Simulation summary

With PBE+D3(BJ), we obtain for TiMoS4 (space group P-6m2, No. 187) a lattice parameter along the a axis of 3.217 Å and a unit-cell edge length c of 11.86 Å.
With GGA-PBEsol, we obtain for TiO2(B) (space group C2/m) a lattice parameter along the a axis of 12.19 Å, a cell length b of 3.739 Å, a unit-cell edge length c of 6.540 Å, a crystal density of 3.722 g/cc, an average nearest-neighbor distance of 1.854 Å and a lattice angle β of the conventional cell of 107.0 degrees. Experiment gives it a = 12.179, b = 3.741, c = 6.525 Å (powder, diffraction, on the paper's own axes) and a density of 3.73 g/cm³ (TiO2(B), monoclinic).
With GGA-PBEsol, we obtain for InGaAsSb (space group P3m1, No. 156) a lattice parameter along the a axis of 4.298 Å, a unit-cell edge length c of 7.085 Å, a crystal density of 5.585 g/cc, an average nearest-neighbor distance of 2.552 Å and a shortest interatomic distance d_min of 2.465 Å.
Calculations on TaRe (space group Cmmm, No. 65) with GGA-PBE yield a lattice parameter along the a axis of 3.196 Å, a cell length b of 4.589 Å and a unit-cell edge length c of 4.470 Å.